{"compound": "KSbSe2", "space_group": "C2/c", "method": "r2SCAN+rVV10", "volume [Å³/atom]": 32.1, "measured": "KSbSe2 (P-1): volume = 30.48 Å³/atom (diffraction)"}
{"compound": "Ca2BiI", "space_group": "R-3m", "method": "HSE06", "theoretical least direct gap [eV]": 1.69}
{"compound": "tetragonal InTi", "space_group": "P4/mmm", "method": "anisotropic Eliashberg theory in PBEsol", "superconducting temperature by anisotropic Eliashberg theory [K]": 0.0}
{"compound": "tetragonal Zn3Mg2SeS4", "space_group": "I-4m2", "method": "strained cells' levels (r2SCAN, without spin-orbit coupling)", "holes' deformation potential [eV]": 2.1}
{"compound": "rhombohedral TlNaO2", "space_group": "R-3m", "method": "r2SCAN", "net magnetic moment [μB/atom]": 0.00}
{"compound": "powellite (calcium molybdenum oxide)", "method": "r2SCAN", "formation energy [eV/atom]": -2.75, "measured": "formation enthalpy = -1544.6 kJ/mol (298 K)"}
{"compound": "hexagonal AgKTe", "space_group": "P63/mmc", "method": "r2SCAN+rVV10", "density [g/cm³]": 4.95, "energy above competing phases [meV/atom]": -32, "cohesive energy [eV/atom]": 2.94}
{"compound": "cubic NiYbH3", "space_group": "Pm-3m", "method": "r2SCAN", "volume [Å³/atom]": 8.5}
{"compound": "Sc5Pt9Si7", "space_group": "P-6", "method": "r2SCAN", "shear modulus [GPa]": 83, "Young's modulus [GPa]": 214}
{"compound": "K4BeBi2", "space_group": "R-3m", "system": "temperature: 300", "method": "r2SCAN+rVV10", "lattice thermal conductivity in its best direction at 300 K by the Boltzmann equation in r2SCAN [W/(m K)]": 0.98, "lattice thermal conductivity in its worst direction at 300 K by the Boltzmann equation in r2SCAN [W/(m K)]": 0.90, "ratio of the best direction's lattice thermal conductivity to the worst's at 300 K by the Boltzmann equation in r2SCAN": 1.09, "mean lattice thermal conductivity with one isotope of each element at 300 K by the Boltzmann equation in r2SCAN [W/(m K)]": 0.93, "mean width of the phonons, as a share of their frequency, at 300 K by the Boltzmann equation in r2SCAN [%]": 3.8, "free path beyond which half of the heat is carried at 300 K by the Boltzmann equation in r2SCAN [nm]": 17.7}
{"compound": "L21 AlHfPd2", "method": "PBEsol, quasi-harmonic to first order", "mean linear thermal expansion at 300 K by PBEsol [10⁻⁶/K]": 12.6, "mean linear thermal expansion from 300 to 1000 K by PBEsol [10⁻⁶/K]": 12.9, "mean Grüneisen parameter at 300 K by PBEsol": 2.55, "measured": "linear thermal expansion coefficient = 14 10⁻⁶/K (cubic Heusler, 293 to 723 K, high-temperature powder x-ray diffraction)"}
{"compound": "LiHg3", "space_group": "P63/mmc", "method": "r2SCAN", "formation energy [eV/atom]": -0.22, "measured": "formation enthalpy = -110 kJ/mol (give or take 0.022, at 291 K)"}
{"compound": "antiperovskite AlLa3N", "space_group": "Pm-3m", "method": "phonons alone in PBEsol, at 300 K", "mean free path of electrons at 300 K [nm]": 5.9}
{"compound": "rhombohedral Sr2SbI", "space_group": "R-3m", "method": "HSE06", "theoretical band gap [eV]": 1.72}
{"compound": "tetragonal Al3PtBa", "space_group": "I4mm", "method": "r2SCAN", "bulk modulus [GPa]": 74}
{"compound": "cubic AlAgCs2F6", "space_group": "Fm-3m", "method": "r2SCAN, of the electrons alone, at long wavelengths", "refractive index": 1.560, "birefringence": 0.000}